DFT results

1. Ca$_3$BaOCl$_6$ in P6$_3$mc: r2SCAN+rVV10 enthalpy of formation -2.94 eV per atom
2. LaCs$_3$I$_4$Br$_2$ in P-4: r²SCAN cell volume per atom 47.5 Å³ per atom
3. Nd$_5$Sb$_3$ in P6$_3$/mcm: r2SCAN+rVV10 transport spin polarization (negative if minority spins dominate) 0.0 %, √⟨v_F²⟩ 3.25 10⁵ m/s, smallest principal plasma frequency 2.13 eV, resistivity–MFP product 22.3 10⁻¹⁶ Ω m², best-axis ρλ product 12.9 10⁻¹⁶ Ω m², worst-axis ρλ product 35.2 10⁻¹⁶ Ω m²
4. InSbO4 in Cmmm: r²SCAN hole effective mass in the heaviest direction 2.29 m0, splitting between the top two valence bands at the VBM 0.54 eV, minimum vertical separation between the two lowest conduction bands near the CBM 3.92 eV, minimum splitting between the top two valence bands near the VBM 0.42 eV
5. Mg$_2$Ba in P6$_3$/mmc: r²SCAN net spin moment 0.00 μ_B/atom
6. KH$_4$ClF$_4$ in C2: r2SCAN+rVV10 enthalpy of formation -1.80 eV per atom
7. PtCaO$_2$ in P4/mmm: r²SCAN cell volume per atom 13.0 Å³ per atom
8. IrLiAs$_2$ in Pnnm: r²SCAN net spin moment 0.00 μ_B/atom
9. CsNbB2O6 in Pmn21: r²SCAN (remark: without LO-TO splitting) top zone-centre optical mode 1519 cm^-1
10. YPS in Pnma: r2SCAN, of the electrons alone, at long wavelengths n 3.280, birefringence 0.428
11. InSiTe3 in P-31m: r2SCAN+rVV10 enthalpy of formation -0.30 eV per atom
12. InFeLi$_2$O$_4$ in Amm2: r²SCAN calculated E$_{gap}$ 2.11 eV
13. NiSi$_2$P$_3$ in Cm: r²SCAN enthalpy of formation -0.30 eV per atom
14. Mg3ZrN3F in Pm-3m: r²SCAN shear modulus 135 GPa, Young's modulus E 323 GPa
15. antimony sulfoiodide (SbSI) in C2/m, gap: own, wavelength: 589, thickness: 500: r2SCAN+D4 with independent particles and r2SCAN+D4's gap ε$_∞$ (IPA) 9.23 [experiment: SbSI (phase not stated): electronic permittivity 10 (along c, 295 K)]
16. KGeAs in P3m1: r2SCAN+rVV10 theoretical density 3.86 g/cm^3, energy relative to competing phases 37 meV/atom, crystal binding energy relative to isolated atoms 3.07 eV per atom
17. ScLa$_2$Si$_2$ in P4/mbm: r2SCAN+rVV10 highest Sc-45 NQR transition frequency 3.98 MHz
18. TlCa$_2$ in P6$_3$/mmc, wavelength: 300, thickness: 10: r2SCAN, from the optical spectrum conduction-electron plasma energy 3.05 eV
19. Ca2GeSbBr5 in P3m1: r2SCAN+rVV10 enthalpy of formation -1.59 eV per atom
20. Pd$_2$SrGe$_2$ in I4/mmm: r²SCAN phonon-limited electrical resistivity at 300 K in the lowest-resistivity direction 24.70 μΩ-cm
21. Cs2SiSbP in P-1: r2SCAN+rVV10 calculated E$_{gap}$ 1.10 eV
22. NiSi5P3 in F222: r²SCAN net spin moment 0.00 μ_B/atom
23. YLaS$_2$ in R-3m: r²SCAN cell volume per atom 23.2 Å³ per atom
24. SnMn$_2$S$_3$ in P-3m1: r2SCAN+rVV10, averaged at 300 K avg. m$_h$* 0.51 m0
25. chalcopyrite MgSiN2 in I-42d: HSE cell volume per atom 10.5 Å³ per atom
26. RbBaP in P63/mmc: r2SCAN+rVV10 theoretical density 4.38 g/cm^3, crystal binding energy relative to isolated atoms 3.09 eV per atom
27. chromium sulfide bromide (CrSBr) in P4$_2$/mmc, transition: Curie: r2SCAN fit to orders, mean field T$_C$^MFA (total-energy mapping) 262 K
28. alpha-sodium amide: r²SCAN cell volume per atom 11.2 Å³ per atom [experiment: volume 11.79 Å³/atom (diffraction)]
29. Al$_3$ScMgSiN$_6$ in P2$_1$: r²SCAN optical dielectric constant 4.60, lowest zone-center optical phonon frequency 137 cm^-1, highest zone-centre vibrational frequency including the LO shift 996 cm^-1, average polar-mode frequency ⟨ω⟩ 418 cm^-1
30. tantalum triselenide (TaSe$_3$) in P2$_1$/m: r2SCAN+rVV10 cell volume per atom 21.9 Å³ per atom
31. BeSc2S4 in P-3m1: r²SCAN cell volume per atom 19.3 Å³ per atom
32. cesium phosphate (Cs$_3$PO$_4$) in Pmmn: r²SCAN theoretical density 4.67 g/cm^3, energy relative to competing phases 14 meV/atom, crystal binding energy relative to isolated atoms 4.43 eV per atom